First-principles data

Calculations on TiCoSn (space group F-43m) with r²SCAN yield a spin moment of Ti of 0.00 μB and a spin moment of Co of 1.03 μB.

With optB88-vdW, we obtain for Na2Ti2As2O (space group I4/mmm, No. 139) a spin moment of Ti of 0.00 μB.

With HSE06, we obtain for Na2Ti2Sb2O (space group I4/mmm, No. 139) a spin moment of Ti of 0.73 μB.

With PBE+D3, we obtain for TiMn2 Laves phase a spin moment of Ti of 0.00 μB and a spin moment of Mn of 0.00 μB.

With HSE06+D3, we obtain for half-Heusler TiCoSb (space group F-43m) a spin moment of Ti of 0.00 μB and a spin moment of Co of 0.00 μB.

With r2SCAN+rVV10, we obtain for B19 TiPd a spin moment of Ti of 0.69 μB.

Calculations on CsCl-type TiNi with r2SCAN+D4 yield a spin moment of Ti of 0.00 μB and a spin moment of Ni of 0.00 μB.

Calculations on spinel LiTi2O4 (space group Fd-3m, No. 227) with MS2 yield a spin moment of Ti of 0.21 μB.

Calculations on CdI2-type TiCl2 (space group P-3m1) with r2SCAN+U+rVV10 (remark: it relaxed far from the starting structure) yield a spin moment of Ti of 1.54 μB.

Calculations on A15 Ti3Ir with r2SCAN0 yield a spin moment of Ti of 0.31 μB.

Calculations on Ti5Ge3 (space group P63/mcm) with vdW-DF2 yield a spin moment of Ti of 0.00 μB.

With rev-vdW-DF2, we obtain for rhombohedral TiF3 a spin moment of Ti of 0.72 μB.

Calculations on alpha-Ti2O3 with HSEsol yield a spin moment of Ti of 0.52 μB.

With vdW-DF-cx, we obtain for η-Ti4Ni2O a spin moment of Ti of 0.06 μB and a spin moment of Ni of 0.04 μB.

With vdW-DF2, we obtain for GdFeO3-type YTiO3 a spin moment of Ti of 0.67 μB. Experimentally, it has an ordered moment of 0.753 μB (for Ti, the component along the 7.6 Å axis, at 2 K, by neutron diffraction, on a powder).

With rev-vdW-DF2, we obtain for B2 TiFe a spin moment of Ti of 0.00 μB and a spin moment of Fe of 0.00 μB.

Calculations on alpha-TiPt with AM05 yield a spin moment of Ti of 0.00 μB.

With B3LYP, we obtain for intermetallic TiAu2 (space group I4/mmm, No. 139) a spin moment of Ti of 0.92 μB.

Calculations on intermetallic TiRh (space group P4/mmm, No. 123) with rVV10 yield a spin moment of Ti of 0.00 μB.

Calculations on TiBr2 (titanium bromide) (space group P-3m1, No. 164) with AM05 (remark: it relaxed far from the starting structure) yield a spin moment of Ti of 0.00 μB.

Calculations on B2 TiCo (space group Pm-3m) with RPBE yield a spin moment of Ti of 0.08 μB and a spin moment of Co of 1.07 μB.

Calculations on half-Heusler TiNiSb with MS2 yield a spin moment of Ti of 0.00 μB.

With optB88-vdW, we obtain for L21 Pd2TiIn a spin moment of Ti of 0.00 μB.

Calculations on Ti4O7 (titanium oxide) (space group P-1, No. 2) with vdW-DF2 yield a spin moment of Ti of 0.32 μB.